First-principles data

At the GGA-PBEsol level, Ag2Mg (Cmcm) (under an applied pressure of 8 GPa) shows a volume of 16.0 Å³ per atom. According to LDA, In2BrI (Cm) (-1% biaxial strain in the (001) plane) has a volume of 30.7 Å³ per atom. According to GGA-PBEsol, GePdPt3Si3 (Pm) (+1.5% (100) biaxial strain) has a volume of 15.3 Å³ per atom. At the MACE-MPA-0 (machine-learned potential) level, Pt2NiCuAl12 (P3m1) (at 20 GPa) shows a volume of 13.7 Å³ per atom. According to CHGNet 0.3.0 (machine-learned potential), SiSn (P63mc) has a volume of 27.8 Å³ per atom. In the lab, NaS (R-3m) shows a volume of 26.23 Å³/atom (diffraction). At the PET-OMAD-S (machine-learned potential) level, alpha-sodium disulfide (P-62m) shows a volume of 22.2 Å³ per atom. According to MACE-MPA-0 (machine-learned potential), Hf2O8TaZr (Pmm2) has a volume of 11.2 Å³ per atom. At the GGA-PBE level, CoFe2Ni (P2/m) shows a volume of 11.4 Å³ per atom.